Computed values

- LiMnO$_4$ [Cmcm, No. 63]: r2SCAN a-axis length 5.465 Å, lattice parameter b 8.281 Å, c 6.301 Å; vs experimental value: a = 5.514, b = 8.398, c = 6.359 Å (diffraction, on the paper's own axes)
- K2TiSnO6 [P4mm]: HISS maximum spin magnetic moment on a single atom 0.574 μ_B